Calculated properties

| crystal | symmetry | case | functional | remark | result | experimental value |
|---|---|---|---|---|---|---|
| Sn (tin) | Imma | (100) face, 14.4 Å slab | PBE | - | electron work function 4.06 eV | Sn (I41/amd): work function = 4.4 eV ((100) face) |
| Janus PtSSe | P3m1 | nanosheet, 1 ML | PBEsol | doubtful | E_vac − E_CBM 4.64 eV | - |
| silicon-II(110) surface | - | 16.9 Å slab | SCC-DFTB (tight binding) | - | density of states N(E) averaged over approximately E_F ± 0.2 eV 0.482 states/eV per atom | - |
| L10 AgAu | P4/mmm | - | RPBE | - | density of states N(E) averaged over approximately E_F ± 0.2 eV 0.257 states/eV per atom; mean Fermi velocity ⟨v_F⟩ 11.26 10⁵ m/s | - |
| NiCuAl | I4mm | - | MACE-MPA-0 (machine-learned potential) | - | incompressibility 145 GPa | - |
| HgCdSe2 | P3m1 | (11-20) surface, 6.6 Å film | HSEsol | - | computed minimum direct band gap 2.076 eV | - |
| NiH (nickel hydride) | Fm-3m | - | LDA (VWN) | - | density of states N(E) averaged over approximately E_F ± 0.4 eV 0.536 states/eV per atom | - |
| PtIrGeSi | Pmn21 | - | PBE | - | density of states N(E) averaged over approximately E_F ± 0.2 eV 0.140 states/eV per atom | - |
| HfZrO4 (HZO) | P-4m2 | neutral Cu interstitial, relative to the pure elements, supercell of 24 atoms | PBE | doubtful: it includes the strain energy of another functional's geometry | defect formation energy 6.42 eV | - |
| HfSn2S5Se | P3m1 | neutral S vacancy defect (site 2 of 5), 36-atom supercell | r2SCAN+D3(BJ) | - | mean outward displacement of first-shell atoms from the defect site 0.013 angstrom; largest displacement magnitude among host-lattice atoms 0.676 angstrom | - |
| Fe2CoNi | P4/mmm | (110) surface, 3.4 Å film | PBE | doubtful: it includes the strain energy of another functional's geometry | surface energy σ 2.55 J m-2 | - |
| RuNiSi | Pm | neutral Si-on-Ru antisite (site 1 of 4), relative to the pure elements, supercell of 24 atoms | PET-OMat-S (machine-learned potential) | - | defect formation energy 0.44 eV | - |
| MgZnO2 | Cm | neutral Zn vacancy defect, +3% biaxial strain in the (11-20) plane, 32-atom supercell | PBEsol | - | computed largest energy gap near the Fermi level 1.833 eV; computed HOMO-LUMO gap 0.000 eV | Mg0.5Zn0.5O (alloy): band gap = 4.5 eV (film) |
| Ni2GeSi(010) surface | P21/m | 6.8 Å slab | RPBE | - | electron work function 4.29 eV | - |
| Zn2TiO4 | P4322 | Bi substituting for Ti, 1 in 4 | LDA | doubtful: it includes the strain energy of another functional's geometry | ΔE_sub 8.15 eV | - |
| SnGe6Si | P3m1 | neutral Ge-on-Sn antisite, 32-atom supercell | LDA | - | density of states N(E) averaged over approximately E_F ± 0.4 eV 0.077 states/eV per atom | - |
| wurtzite zinc telluride | P63mc | Bi on the Te site, 1 of 18 replaced | PBE+D3 | doubtful: it includes the strain energy of another functional's geometry | ΔE_sub 2.11 eV | - |
| GaAlO3 | R3c | - | LDA | - | enthalpy of formation -2.76 eV per atom | - |
| GeSn5N8 | F-43m | neutral N vacancy defect (next to 1 Ge and 3 Sn), 28-atom supercell | PBEsol | doubtful | total magnetization of the cell 0.405 μ_B; highest spin magnetic moment among all atomic sites 0.052 μ_B | - |
| Al (aluminum) | - | - | rev-vdW-DF2 | - | density of states N(E) averaged over approximately E_F ± 0.4 eV 0.395 states/eV per atom | - |
| Cu2As(001) surface | P4/nmm | 5.9 Å slab | LDA | - | density of states N(E) averaged over approximately E_F ± 0.2 eV 0.457 states/eV per atom | - |
| LiOH (lithium hydroxide) | P4/nmm | nanosheet, 3L | PBE+D3(BJ) | - | cleavage energy E_cl 0.47 J m-2 | - |
| HfZrTiSe6 | P3m1 | neutral Se vacancy defect (site 6 of 6), 36-atom supercell | PBE+D3(BJ) | - | mean outward displacement of first-shell atoms from the defect site 0.252 angstrom; largest displacement magnitude among host-lattice atoms 0.266 angstrom | - |
| Hg5Se4Te | I-4m2 | - | r²SCAN | - | V/N 30.8 Å³/atom | - |
| NaAu2 | P63/mmc | - | PBE+D3 | - | density of states N(E) averaged over approximately E_F ± 0.4 eV 0.240 states/eV per atom | - |
| In3GaAs4 | R3m | - | r²SCAN | - | unit-cell edge length a 4.245 angstrom; unit cell dimension c 41.65 angstrom | - |
| NiO | I4/mmm | - | rev-vdW-DF2 | not the ground state | density of states N(E) averaged over approximately E_F ± 0.4 eV 0.818 states/eV per atom; spin polarisation near the Fermi level -15.65 %; highest spin magnetic moment among all atomic sites 1.143 μ_B | NiO (Fm-3m): ordered moment = 1.9 μB (for Ni) |
| YCl3 (yttrium(III) chloride) | C2/m | - | r2SCAN+D3(BJ) | - | mean interlayer spacing ⟨d⟩ 5.913 angstrom | - |
| PbSb2Te4 | R-3m | nanosheet, 2L | r²SCAN | - | E_vac − E_CBM 4.28 eV | - |
| CaCN2 | R-3m | (11-20) surface, 3.7 Å film | revPBE | - | E_vac − E_CBM 1.59 eV | - |
| SiO2 | C2221 | (110) surface, 4.3 Å film | HSEsol | - | computed minimum direct band gap 7.446 eV | bulk SiO2 (P42/mnm): optical gap = 8.75 eV (single crystal, 290 K, optical absorption threshold) |
| β-Y2Si2O7 | C2/m | (110) surface, 16.3 Å film | HSE06@PBE | - | computed minimum direct band gap 5.895 eV | - |